Calculated properties

Task: estimate the PBEsol result for the (001) surface of MoPt (Pmma) (19.7 Å film).
Answer: computed VBM–CBM gap 0.0 eV

Q: What does PBEsol give for the (110) surface of CsI (Fm-3m) (8.1 Å film)?
A: The ionisation energy is 5.0 eV.
In the lab, CsI (Pm-3m) shows an ionisation energy of 6.4 eV (photoemission threshold).

Q: What does PET-OMat-S (machine-learned potential) give for Co5IrMoW (Amm2)?
A: The heat of formation is -0.1 eV per atom.

Task: estimate the PBEsol result for the (100) surface of Ru3Ga (I4/mmm) (7.4 Å film).
Answer: vacuum work function 4.9 eV

Q: What does PBE give for the (111) Sn2Ag surface (Fm-3m) (film thickness 11.8 Å) (remark: doubtful)?
A: The density of states N(E) averaged over approximately E_F ± 0.2 eV is 0.489 states/eV per atom.

Task: estimate the PBEsol result for a neutral vacancy on the Se sublattice (V_Se) in cubic PdSe2 (24-atom cell, Se-rich growth conditions) (remark: doubtful: it includes the strain energy of another functional's geometry).
Answer: formation energy 1.5 eV

Task: estimate the LDA result for cubic ZrN.
Answer: density of states N(E) averaged over approximately E_F ± 0.4 eV 0.334 states/eV per atom, G_VRH 167.2 GPa, Hill Young's modulus E_H 419.1 GPa, elastic modulus C11 628.9 GPa, elastic modulus C12 110.1 GPa and elastic modulus C44 123.7 GPa
When ZrN (Fm-3m) is measured, the shear modulus is 157 GPa (cubic rocksalt), the Young's modulus is 510 GPa (fcc), the C11 is 471 GPa (295 K, neutron scattering), the C12 is 88 GPa (rock salt) and the C44 is 138 GPa (295 K, neutron scattering).

Q: What does PBEsol give for the (101) Bi2Cu surface (I4/mcm) (film thickness 4.4 Å)?
A: The computed VBM–CBM gap is 0.0 eV.

Q: What does r²SCAN give for a neutral Pd vacancy (site 2 of 3) in vysotskite (PdS) (P42/m) (32-atom cell, Pd-rich) (remark: doubtful: it includes the strain energy of another functional's geometry)?
A: The formation energy is 2.7 eV.

Task: estimate the MACE-MPA-0 (machine-learned potential) result for the (110) fcc Pt surface (film thickness 4.2 Å).
Answer: surface energy σ 2.0 J m-2
Experiment gives Pt (Fm-3m) a mean surface energy of 2.49 J/m² (by extrapolating the liquid's surface tension to 0 K).

Task: estimate the PBE result for Al2FeB6 (C2/m).
Answer: density of states N(E) averaged over approximately E_F ± 0.4 eV 0.241 states/eV per atom, spin polarization near the Fermi level -20.14 % and maximum site-projected spin moment 2.045 Bohr magnetons

Q: What does PBE give for the (11-20) YLaO3 surface (P-3m1) (film thickness 3.8 Å)?
A: The computed smallest direct gap is 3.360 eV.